Simulation summary

[PET-OMAD-S+D3(BJ) (machine-learned potential)] MgI2O6 (space group P3), +1.6% biaxial strain in the (0001) plane (remark: doubtful: it relaxed to a cell whose proportions differ from the given one's by over 8%): volume = 12.7 Å³ per atom
[DFT-PBEsol] Bi2Ag4Na (space group R-3m): volume = 22.7 Å³ per atom
[DFT-PBE] TiZrHfSiO8 (space group I-4m2), -1% biaxial strain in the (110) plane: volume = 11.7 Å³ per atom
[DFT-PBE] GeSi2O6 (space group C222), at 12 GPa: volume = 13.6 Å³ per atom
[DFT-PBE] β-silicon nitride: volume = 10.6 Å³ per atom [lab value: volume 10.39 Å³/atom (150 K, diffraction)]
[DFT (LDA)] ordered Ga0.75Al0.25As (space group P3m1): volume = 22.2 Å³ per atom
[DFT (LDA)] WTiO5 (space group Amm2), -0.75% biaxial strain in the (100) plane: volume = 12.5 Å³ per atom
[PET-OMat-S (machine-learned potential)] Nb2AlC MAX phase (space group P63/mmc): volume = 14.8 Å³ per atom
[DFT-PBE] cubic tricobalt tetroxide, at 4.5 GPa: volume = 9.3 Å³ per atom [lab value: Co3O4 (Fd-3m) at ambient pressure: volume 9.37 Å³/atom (diffraction)]
[PET-MAD-S 1.6 (machine-learned potential)] AuAlAsI (space group R3m), +0.8% biaxial strain in the (0001) plane: volume = 27.9 Å³ per atom
[GFN1-xTB (tight binding)] ordered Si0.5Sn0.5 (space group R-3m): volume = 27.3 Å³ per atom
[rigid-ion Morse (force field)] Mg4ZrTiO8 (space group C2/m), +3% uniaxial strain along [001]: volume = 11.7 Å³ per atom
[DFT-PBEsol] PdTe2 (space group P-3m1), -1% uniaxial strain along [1-100]: volume = 23.9 Å³ per atom [lab value: unstrained PdTe2 (P-3m1): volume 23.90 Å³/atom (113 K, diffraction)]
[SevenNet-0 (machine-learned potential)] Y2TaNbO8 (space group P2), -3% uniaxial strain along [010]: volume = 12.5 Å³ per atom
[rigid-ion Morse (force field)] BaSrZr2O6 (space group Imm2), +1.2% uniaxial strain along [001]: volume = 14.6 Å³ per atom
[DFT (LDA)] NbNa3Se4 (space group I-43m): volume = 23.8 Å³ per atom
[DFT-r2SCAN] Al3NP2 (space group P3m1): volume = 16.8 Å³ per atom
[DFT-PBE] Cu3CTe (space group Amm2): volume = 14.1 Å³ per atom
[PET-OMat-S (machine-learned potential)] Al2RhTi (space group Pmc21): volume = 15.0 Å³ per atom
[DFT-PBE] wurtzite beryllium telluride (space group P63mc) (remark: doubtful: the cell isn't fully relaxed): volume = 22.5 Å³ per atom
[PET-OMat-S (machine-learned potential)] Zr4CN2 (space group I4/mmm), +3% uniaxial strain along [110]: volume = 14.4 Å³ per atom
[DFT (LDA)] ordered Ge0.5Sn0.5O2 (space group Cmmm), -3% uniaxial strain along [010]: volume = 10.1 Å³ per atom
[DFT-PBEsol] CuBa2Se3 (space group P-6), at 1.5 GPa: volume = 36.1 Å³ per atom
[DFT-PBE] ordered Hf1.5Zr0.5N (space group Amm2), -1% biaxial strain in the (001) plane: volume = 15.5 Å³ per atom